| crystal | symmetry | system | theory | remark | result | experimental value |
|---|---|---|---|---|---|---|
| GaBr2I | P-1 | P = 6 GPa | LDA | - | theoretical band-gap energy 1.4 eV | - |
| Pd2CaGeSi | I4mm | - | r²SCAN+D3(BJ)-ATM | - | electronic DOS in a window of about ±0.2 eV centered on the Fermi energy 0.494 states/eV per atom | - |
| strontium lead selenide (SrPb4Se5) | Immm | - | r2SCAN | doubtful | electron effective mass m* 0.35 m_0 | - |
| sodium lithium hafnium oxide (Na2Li2HfO4) | C2/m | - | PBEsol | - | bulk modulus B0 74 GPa | - |
| Cd5S4Se | R3m | - | Stillinger-Weber (force field) | - | volume 25 Å3/atom | - |
| TiNb3C2N2 | Pmm2 | - | HSE06 | doubtful: it includes the strain energy of another functional's geometry | heat of formation -1.0 eV atom⁻¹ | - |
| gold aluminum sulfide (AuAlS2) | I-42d | - | r²SCAN+D3(BJ) | - | heat of formation -0.8 eV atom⁻¹ | - |
| ordered InP0.4Sb0.6 | R3m | - | PET-MAD-S 1.6 (machine-learned potential) | - | elastic stiffness c44 19.93 GPa; Poisson's ratio from the Hill-averaged bulk and shear moduli 0.304; HV (empirical estimate) 3.358 GPa; polycrystalline longitudinal sound velocity 3.841 km/s; polycrystalline shear wave velocity 2.038 km/s; Debye temperature from elastic constants 215.8 K | - |
| Ca-Nb-Ru compound CaNb2Ru3 | P4/mmm | - | PBEsol | - | theoretical band-gap energy 0.0 eV | - |
| Mo-Pt-Cu compound Mo4Pt3Cu | Cmm2 | lattice fixed to that of Mo4Pt3Ag | r²SCAN+rVV10 | - | theoretical band-gap energy 0.0 eV | - |
| Sc2AlF9 | P-3m1 | - | r2SCAN | - | heat of formation -4.1 eV atom⁻¹ | - |
| Al3NP2 | P3m1 | at 10 GPa | HSE06 | - | theoretical minimum vertical band gap 0.980 eV | - |
| Sr4Sb2O | I4mm | under uniaxial strain of +2% in the [001] direction | MN12-SX | - | theoretical band-gap energy 1.7 eV | - |
| C40 VSi2 | - | under uniaxial strain of +1.2% in the [11-20] direction | PBEsol | without LO-TO splitting | highest phonon wavenumber at q = 0 (without LO–TO splitting) 427 1/cm | - |
| RuO2 | P42/mnm | - | r2SCAN | - | room-temperature resistivity 32 uOhm cm | resistivity = 35 μΩ cm (rutile, single crystal, 295 K) |
| Zn2Cd4Se5Te | P3m1 | P = 2 GPa | r2SCAN | - | lowest zone-center optical phonon frequency (negative if imaginary) 19.93 1/cm | - |